DFT results

Calculations on aluminum tetraoxycarbide (Cmc2$_1$) (+0.5% biaxial strain in the (001) plane) with MS-PBEl yield a cell volume per atom of 13 Å3/atom. As measured, unstrained Al4CO4 (Cmc21) has a volume of 12.46 Å³/atom (diffraction).
Calculations on L12 Pd$_3$Sn (+3.6% biaxial strain in the (001) plane) with DFT (r2SCAN) yield a cell volume per atom of 16 Å3/atom. As measured, unstrained Pd3Sn (Pm-3m) has a volume of 15.71 Å³/atom (diffraction).
With HISS+SOC, we obtain for InN$_5$Sc$_4$ (I4/m) a cell volume per atom of 11 Å3/atom.
With DFT (r2SCAN), we obtain for FeLaSr (Cmcm) (remark: doubtful) a cell volume per atom of 36 Å3/atom.